Calculated properties

PdSc2B6 (space group Pbam) by DFT-r2SCAN → shear elastic modulus 149 GPa, Young's modulus (Y) 359 GPa, Poisson's ratio σ 0.21, mass per unit volume 4.93 g/cm^3, bulk modulus under hydrostatic loading 201 GPa, universal anisotropy index (5G_V/GR + KV/KR − 6) 0.29
Lu2Cu(SO4)2(TeO3)2 (space group P-1) by DFT-r2SCAN → energy separation to the next valence band of the same spin 0.27 eV
ZnY2Te (space group Cmcm) by r²SCAN+rVV10 → EFG Vzz (Zn) -3.15 ×10²¹ V/m², (Vxx − Vyy)/Vzz at the Zn site 0.48, modulus of the zinc nuclear quadrupole coupling e²Qq/h 9.30 MHz, maximum zinc nuclear quadrupole resonance (NQR) frequency 2.68 MHz, EFG Vzz (Te) -2.32 ×10²¹ V/m², (Vxx − Vyy)/Vzz at the Te site 0.41
Y2O2S (space group P63/mmc) by DFT-r2SCAN → EFG Vzz (Y) 1.07 ×10²¹ V/m², (Vxx − Vyy)/Vzz at the Y site 0.00, EFG Vzz (O) -1.48 ×10²¹ V/m², (Vxx − Vyy)/Vzz at the O site 0.00, modulus of the oxygen nuclear quadrupole coupling e²Qq/h 0.915 MHz, maximum oxygen nuclear quadrupole resonance (NQR) frequency 0.274 MHz
MoHfO4 (space group C2/m) by r²SCAN+U → ΔHf -2.92 eV per atom
Al6Cu4La (space group P-6m2) by DFT-r2SCAN (remark: metallic, and in good metals electrons carry most of the heat) → B/G 1.63, speed of longitudinal sound waves 6.06 km/s, speed of sound (transverse waves) 3.52 km/s, average sound velocity 3.91 km/s, Debye temperature 463 K, lower limit of lattice thermal conductivity 1.2 W m⁻¹ K⁻¹
Ga2Au4La3 (space group C2/m) by DFT-r2SCAN → ε′(633 nm) -7.1, ε2 at 633 nm 15
Pd6Ti5Hf (space group Cmmm) by DFT-r2SCAN → net μ_spin (SOC) 0.25 μB per formula unit
RbKUCl6 (space group P-31c) by r²SCAN+U → opposite-spin valence band edge below the VBM 1.53 eV, width of the fully spin-polarized energy window above the CBM 0.90 eV
BiCaNa2H (space group P4/mmm) by r²SCAN shifted to the HSE06 gap + SOC → calculated onset energy in excess of the band gap Eg 1.05 eV, threshold energy for direct absorption of 10 per micrometer 2.19 eV, linear absorption coefficient (direct transitions, 589 nm) 8.3 per μm, ideal solar conversion efficiency of a 0.5 micron thick PV cell without phonon-assisted absorption 3.9 %
ZnAu2Ni (space group P4mm) by DFT-r2SCAN → ρ × λ (worst axis) 9.76 ×10⁻¹⁶ Ω m²
BaPtBi (space group P-6m2) by r²SCAN+rVV10 → Bader partial charge averaged over Ba sites 1.33 e, Bader partial charge averaged over Pt sites -1.08 e, Bader partial charge averaged over Bi sites -0.25 e
Y3Mg3Ir2Cu (space group P-62m), 193Ir Mössbauer spectrum by DFT-r2SCAN → isomer shift (IS) at the Ir site relative to Ir metal 2.15 mm/s
CoS2O8 (space group P1) by r²SCAN+U shifted to the HSE06 gap → RI (long-wavelength limit) 2.33, ε∞ 5.45, real refractive index (589 nm) 2.26, optical anisotropy Δn in the long-wavelength limit 0.539, birefringence Δn at 589 nm 0.990, threshold energy for direct absorption of 1 per micrometer 1.14 eV
La4CSe2S (space group P2/m) by r²SCAN+rVV10 → volume-normalised absorption cross-section of a small spherical particle in water over 400–700 nm 13 μm²/μm³, volume-normalised absorption cross-section of a small spherical particle in water over 700–1350 nm 18 μm²/μm³
AlBr3 (space group P21/c) by r²SCAN+rVV10 → number of electrons in occupied 3p states per Al atom 1.5, number of electrons in occupied 4p states per Br atom 5.3, normalized first moment of the occupied Br 4p projected density of states about the VBM -1.66 eV
Zn8V (space group I4/mmm) by DFT-r2SCAN → closest Zn–Zn contact distance 2.64 Å, shortest V–Zn distance 2.73 Å
IrFe3Nb2 (space group R-3m) by DFT-r2SCAN → electronic density of states at the Fermi level N(EF) 0.95 per eV per atom
CrP4O11 (space group P-1) by r²SCAN+U → shortest P–O distance 1.45 Å, shortest Cr–O distance 2.02 Å
LaAcCrN4 (space group P21/m) by DFT-r2SCAN → distance to the convex hull 51 meV per atom, cohesive energy of the solid 5.59 eV per atom, mass per unit volume 7.02 g/cm^3, energy of formation including the spin-orbit interaction -1.286 eV per atom
SrBa (space group P-6m2) by DFT-r2SCAN → visible transmittance T_vis at a film thickness of 10 nm 38 %, hyperbolic bandwidth 0.00 eV, absorptive part ε2 of the interband dielectric function averaged from 800 to 2500 nm 20
NaCuAsO4 (space group P21/c) by r²SCAN+U → distance to the convex hull 0.0 meV per atom, mass per unit volume 4.46 g/cm^3
Fe2LuO4 (space group C2/m) by r²SCAN+U → bulk modulus B 168 GPa; vs experiment: bulk modulus = 132 GPa (powder, 298 K, synchrotron XRD in a diamond anvil cell)
Mo3WTe2S6 (space group P-6m2) by r²SCAN+rVV10 → CIELAB lightness L* 70, a* value 1, CIELAB b* -6, C* value in CIELAB color space 6
quadruple perovskite CaCu3Fe4O12 (space group Im-3) by r²SCAN+U → modulus of the oxygen nuclear quadrupole coupling e²Qq/h 6.55 MHz, maximum oxygen nuclear quadrupole resonance (NQR) frequency 1.93 MHz
Zn6Au2Rh (space group C2/m) by DFT-r2SCAN → single-crystal elastic constant C11 201 GPa, single-crystal elastic constant C12 105 GPa, single-crystal elastic constant C13 88.3 GPa, single-crystal elastic constant C22 172 GPa, single-crystal elastic constant C23 149 GPa, single-crystal elastic constant C33 172 GPa
FeW3B3 (space group Cmcm) by DFT-r2SCAN → net magnetic moment μ 0.22 μB/atom
RbN2H6F (space group C2/c) by r²SCAN shifted to the HSE06 gap → RI (long-wavelength limit) 1.49, ε∞ 2.22, real refractive index (589 nm) 1.50, optical anisotropy Δn in the long-wavelength limit 0.019, birefringence Δn at 589 nm 0.021, Abbe number Vd 70
HgAuCs2Cl (space group P4/nmm) by r²SCAN+rVV10 → Bader partial charge averaged over Cs sites 0.79 e, Bader partial charge averaged over Au sites -0.72 e, Bader partial charge averaged over Hg sites -0.01 e, Bader partial charge averaged over Cl sites -0.85 e
rhombohedral CsGeCl3 (space group R3m) by r²SCAN+rVV10 shifted to the HSE06 gap → calculated onset energy in excess of the band gap Eg 0.02 eV, threshold energy for direct absorption of 10 per micrometer 3.15 eV, linear absorption coefficient (direct transitions, 589 nm) 0.00 per μm, ideal solar conversion efficiency of a 0.5 micron thick PV cell without phonon-assisted absorption 13.1 %
FeV2Si (space group Ama2) by DFT-r2SCAN → shortest V–Fe distance 2.27 Å, closest V–V contact distance 2.27 Å, shortest Fe–Si distance 2.53 Å
TaSc2BiO8 (space group Cmmm) by DFT-r2SCAN → single-crystal elastic constant C11 440 GPa, single-crystal elastic constant C12 18.8 GPa, single-crystal elastic constant C13 137 GPa, single-crystal elastic constant C22 320 GPa, single-crystal elastic constant C23 126 GPa, single-crystal elastic constant C33 385 GPa